Q: What does PBE give for B substituting for N (site 1 of 3) in ZrTi4N5 (space group R-3m) (20% B)?
A: The electronic density of states near the Fermi level (within about 0.4 eV) is 0.370 states/eV per atom.

Task: estimate the WC result for ordered W0.75Mo0.25 (space group Cmmm).
Answer: calculated energy gap 0.00 eV

Q: What does PBE+D3(BJ) give for InGaSe2 (space group R3m)?
A: The volume per atom is 26.7 Å³ per atom.

Task: estimate the rSCAN result for Zn_Cd[0] in ZnCdMg4O6 (space group P-3m1) (48-atom supercell, referenced to the pure elements) (remark: doubtful: it includes the strain energy of another functional's geometry).
Answer: formation energy -0.57 eV

Task: estimate the PBE+rVV10L result for an isolated sheet of GaAl2In3Se6 (remark: doubtful: it includes the strain energy of another functional's geometry).
Answer: mixing enthalpy ΔH_mix with respect to InGaSe2 and InAlSe2 in the same 2D structure -9.260 meV per atom

Task: estimate the PBE result for V_Al[0] in AlMnO3 (space group P-1) (cell size N_atoms = 30).
Answer: average outward displacement of the defect's nearest neighbors 0.206 angstrom and max. displacement of host atoms 0.453 angstrom

Task: estimate the HSE06 result for Zn_Si[0] in zinc metasilicate ilmenite (cell size N_atoms = 40).
Answer: calculated maximum bandgap in the neighbourhood of the Fermi energy 4.138 eV, calculated E_LUMO − E_HOMO 0.988 eV, total magnetic moment per cell 2 μ_B and maximum local spin moment 0.223 μ_B

Task: estimate the vdW-DF-cx result for ZrNbC2 (space group R-3m).
Answer: electronic density of states near the Fermi level (within about 0.4 eV) 0.306 states/eV per atom

Task: estimate the PBEsol result for the (010) surface plane of MoW2Ta2 (space group Cm) (6.7-Å-thick slab) (remark: doubtful).
Answer: electronic density of states near the Fermi level (within about 0.2 eV) 0.879 states/eV per atom

Q: What does PBE+SOC give for AlGa2P2As (space group P3m1)?
A: The directionally averaged hole effective mass (harmonic mean) is 0.192 m0.

Task: estimate the PBEsol result for the (001) surface plane of NiCoGeSi (space group P21) (13.6-Å-thick slab).
Answer: average nearest-neighbor distance 2.317 angstrom, slab thickness d between the centres of the outermost atoms 12.49 angstrom and minimum interatomic distance 2.227 angstrom

Task: estimate the PBEsol result for PtLi2 (space group P6/mmm).
Answer: a-axis lattice constant 4.138 angstrom, c 2.647 angstrom, mass per unit volume 8.842 g/cc, average nearest-neighbor distance 2.475 angstrom and minimum interatomic distance 2.389 angstrom
As measured, it has a = 4.2, c = 2.655 Å (diffraction).

Q: What does PBEsol give for the (11-20) surface plane of V2ZrCN2 (space group P3m1) (9.1-Å-thick slab)?
A: The average nearest-neighbor distance is 1.973 angstrom, the slab thickness d between the centres of the outermost atoms is 7.776 angstrom and the minimum interatomic distance is 1.769 angstrom.

Q: What does rVV10 give for θ-tantalum nitride?
A: The electronic density of states near the Fermi level (within about 0.4 eV) is 0.053 states/eV per atom.

Task: estimate the HSE06 result for V_Te[0] in HgCdSTe (space group P3m1) (cell size N_atoms = 36).
Answer: calculated maximum bandgap in the neighbourhood of the Fermi energy 0.853 eV and calculated E_LUMO − E_HOMO 0.853 eV

Q: What does PBEsol give for Ru_Fe (next to 8 Fe) in Co7Fe9 (space group Pm-3m) (x_Ru = 11.1%)?
A: The spin polarisation of the electronic states near the Fermi level is -41.34 %, the total magnetic moment per cell is 35.06 μ_B and the maximum local spin moment is 2.741 μ_B.